Ag₂CdSiTe₄ (I-42m), temperature: 300 by Boltzmann equation in PET-MAD, on a structure that the potential relaxed and DFT didn't => mean lattice thermal conductivity at 300 K by the Boltzmann equation in a learned potential 1.37 W/(m K), lattice thermal conductivity in its best direction at 300 K by the Boltzmann equation in a learned potential 1.40 W/(m K), lattice thermal conductivity in its worst direction at 300 K by the Boltzmann equation in a learned potential 1.31 W/(m K), ratio of the best direction's lattice thermal conductivity to the worst's at 300 K by the Boltzmann equation in a learned potential 1.07, mean lattice thermal conductivity with one isotope of each element at 300 K by the Boltzmann equation in a learned potential 1.39 W/(m K), mean width of the phonons, as a share of their frequency, at 300 K by the Boltzmann equation in a learned potential 3.82 %
Mg₂HgTe₃ (Fdd2), temperature: 900, bands: hse06, carriers: holes, doping: 19 by phonons at Γ and the response to a field (r²SCAN) => static permittivity, as AMSET was given it 10.8, polar phonon's effective energy 16 meV
Sr₂ZrNbO₆ (P2₁/c) by DFT (r2SCAN) => formation energy -3.3 eV per atom
CuAgP₄ (P2₁/c), temperature: 600, bands: hse06, carriers: holes, doping: 19 by strained cells' levels (r²SCAN, without spin-orbit coupling) => holes' deformation potential 2.1 eV
cubic spinel Zn2GeO4 (Fd-3m), wavelength: 266, thickness: 1200, diameter: 40, bias: 3, gap: HSE06, bands: semilocal by HSE06, with r²SCAN's spin-orbit correction => theoretical band gap in the photodiode 3.46 eV
orthorhombic MgSnN₂, start: r²SCAN by G0W0@r²SCAN => least direct gap by G0W0 from r2SCAN 2.61 eV, excess of the least direct gap over the band gap by G0W0 from r2SCAN 0.00 eV [experimental value: MgSnN2 (alloy, Fm-3m): band gap 2.3 eV]
AuAlTe2 (I-42d) by HSE06+D3 => static dielectric constant 11
Y₂W₂O₉ (P2₁/c), temperature: 300 by Boltzmann equation in PET-MAD, on a structure that the potential relaxed and DFT didn't => mean lattice thermal conductivity at 300 K by the Boltzmann equation in a learned potential 3.18 W/(m K), lattice thermal conductivity in its best direction at 300 K by the Boltzmann equation in a learned potential 4.42 W/(m K), lattice thermal conductivity in its worst direction at 300 K by the Boltzmann equation in a learned potential 2.08 W/(m K), ratio of the best direction's lattice thermal conductivity to the worst's at 300 K by the Boltzmann equation in a learned potential 2.12, mean lattice thermal conductivity with one isotope of each element at 300 K by the Boltzmann equation in a learned potential 3.18 W/(m K), mean width of the phonons, as a share of their frequency, at 300 K by the Boltzmann equation in a learned potential 2.40 %
Sr₃WO₆ (P2₁/c), temperature: 300 by Boltzmann equation in the hybrid HSE06 => mean lattice thermal conductivity at 300 K by the Boltzmann equation in HSE06 1.68 W/(m K), lattice thermal conductivity in its worst direction at 300 K by the Boltzmann equation in HSE06 1.57 W/(m K), ratio of the best direction's lattice thermal conductivity to the worst's at 300 K by the Boltzmann equation in HSE06 1.14, mean width of the phonons, as a share of their frequency, at 300 K by the Boltzmann equation in HSE06 4.80 %, share of the lattice thermal conductivity that is tunnelling between modes at 300 K by the Boltzmann equation in HSE06 27.40 %
Sc₂Mg₂O (Fd-3m) by DFT-PBEsol => logarithmic mean energy of the phonons that couple 19.6 meV, product of λ and the phonons' mean square energy 105 meV²
CuSc₆S₈ (Fm-3m) by r²SCAN+rVV10 => net magnetic moment 0.0 μB per atom
BiScO₃ (R3c) by hybrid DFT (HSE06) => theoretical least direct gap 4.36 eV
Al₁₅Si₃P₁₁ (Pmm2) by DFT (r2SCAN) => width of the clear window above the lowest plasmon 1.06 eV, width of the hyperbolic range of photon energy 0.50 eV, chroma C* 5, lightness L* 62, redness a* 1, yellowness b* -5
CsKSn₂Sb₂ (P3m1) by r²SCAN+rVV10 => shear modulus 15 GPa, Young's modulus 38 GPa
2H-CuScO₂ (P6₃/mmc), temperature: 300 by Boltzmann equation in r²SCAN => mean lattice thermal conductivity at 300 K by the Boltzmann equation in r2SCAN 24.18 W/(m K), lattice thermal conductivity in its worst direction at 300 K by the Boltzmann equation in r2SCAN 20.40 W/(m K), ratio of the best direction's lattice thermal conductivity to the worst's at 300 K by the Boltzmann equation in r2SCAN 1.55, mean width of the phonons, as a share of their frequency, at 300 K by the Boltzmann equation in r2SCAN 1.51 %, share of the lattice thermal conductivity that is tunnelling between modes at 300 K by the Boltzmann equation in r2SCAN 0.86 %
HfZr2As2Te2 (R-3m) by DFT (r2SCAN) => formation energy -1.2 eV per atom
CoFe₂Te₃ (Pmmn) by r²SCAN with the gap of HSE06, with independent particles => film's extinction coefficient k at 193 nm 1.49, film's refractive index n at 193 nm 2.29
Sr₂Te₅Cl₂ (Cmcm), wavelength: 633, thickness: 10 by DFT (r2SCAN) => redness a* -2, yellowness b* 4, chroma C* 4, share of sunlight that a flat surface absorbs 33 %, transmittance of daylight through a film 10 nm thick 78 %, width of the hyperbolic range of photon energy 3.45 eV
VN (R3m) by DFT (r2SCAN) (remark: the magnetic order is undecided) => largest atomic moment 1.11 μB, magnetisation 0.00 T, size of the spin polarisation at Fermi level 0.00 %
Ac₂Si₂O₇ (Pnma) by DFT (r2SCAN) => density 6.17 g/cm³, energy above competing phases -75 meV/atom, cohesive energy 6.81 eV/atom
gamma-Mg₂GeO₄ by hybrid DFT (HSE06) => theoretical least direct gap 5.22 eV, theoretical band gap with spin-orbit coupling 5.21 eV [experimental value: Mg2GeO4 (spinel, Fd-3m): optical gap 5.1 eV (film, spectroscopic ellipsometry)]
Ta₂Nb₂V₇Ge (P-3m1) by DFT-PBEsol => shear modulus 76 GPa, Young's modulus 203 GPa
YHSe (P-6m2) by TASK => theoretical excess of the least direct gap over the band gap in TASK 0.18 eV
Rb₃Ca₂VW₂O₁₂ (C2/c) by DFT (r2SCAN) => bulk modulus 38 GPa
K₅Sr₂O₂ (P4/mmm), wavelength: 633, thickness: 10 by DFT (r2SCAN) => yellowness b* 21, chroma C* 22, share of sunlight that a flat surface absorbs 17 %, transmittance of daylight through a film 10 nm thick 96 %, width of the hyperbolic range of photon energy 0.00 eV, contrast of the reflectance between polarisations at 633 nm 2 points
InAlTe₂ (R3m), (11-20) surface by DFT (r2SCAN) => surface energy 0.5 J/m²
Sc3Zn2Al6Ge (Pmmm), (112) surface by DFT-PBEsol => surface energy 1.5 J/m²
Mg₂SnN (P6₃/mmc) by DFT (r2SCAN) => bulk modulus 73 GPa
Ti₅In₃ (P6₃/mcm), (10-11) surface by DFT (r2SCAN) => work function 4.0 eV
LaRhPdSn2 (P21/m), (011) surface by DFT (r2SCAN) => work function 3.2 eV
LuReN₂ (I-42d) by DFT (r2SCAN) => net magnetic moment 0.0 μB per atom
GdAu3O6 (C2/m) by DFT (r2SCAN) => formation energy -1.1 eV per atom